{"compound": "monoclinic PbMgSnHgTe₄", "space_group": "P2/m, #10", "method": "r²SCAN+SOC", "energy of formation [eV per atom]": -0.38}
{"compound": "monoclinic GaAl₂N₃", "space_group": "Cc, #9", "method": "BLYP", "calculated band gap [eV]": 3.48, "experiment": "GaAl2N3 (alloy, P63mc): band gap 4.87 eV (film, optical transmittance and reflectance)"}
{"compound": "orthorhombic Ti₂TaAl₃", "space_group": "Pmmm, #47", "method": "PBEsol", "bulk modulus [GPa]": 135}
{"compound": "InGaAlP3", "space_group": "P63mc", "method": "r2SCAN", "remark": "without LO-TO splitting", "top optical phonon [cm⁻¹]": 455}
{"compound": "Sr4SnS5", "space_group": "I4/mmm", "method": "r²SCAN+SOC", "calculated smallest direct gap [eV]": 0.873}
{"compound": "monoclinic KCuH₂", "space_group": "C2/m, #12", "method": "RS-DDH", "calculated band gap [eV]": 2.91}
{"compound": "hexagonal HgAlSe", "space_group": "P6̄m2, #187", "method": "HSE06", "calculated band gap [eV]": 0.29}
{"compound": "tetragonal VTi₃C₄", "space_group": "I4/mmm, #139", "method": "r²SCAN+SOC", "volume [Å³ per atom]": 9.8}
{"compound": "hexagonal SrMgAl₄", "space_group": "P6/mmm, #191", "method": "PET-MAD-S 1.6 (machine-learned potential)", "shear modulus (Hill average) [GPa]": 27.86, "Young's modulus (Hill average) [GPa]": 69.49, "elastic constant C11 [GPa]": 93.83, "elastic constant C12 [GPa]": 40.91, "elastic constant C13 [GPa]": 18.79, "elastic constant C33 [GPa]": 75.44}
{"compound": "trigonal Zr₂TiMo₃N₆", "space_group": "P312, #149", "method": "HSE06", "lowest optical phonon at the zone centre (negative if imaginary) [cm⁻¹]": -152.8}
{"compound": "monoclinic Ba₂La₂O₂Se₂S", "space_group": "C2/m, #12", "method": "r2SCAN", "energy of formation [eV per atom]": -2.83}
{"compound": "orthorhombic Zr₃VC₄", "space_group": "Cmmm, #65", "method": "PBEsol", "lowest optical phonon at the zone centre (negative if imaginary) [cm⁻¹]": 120.3}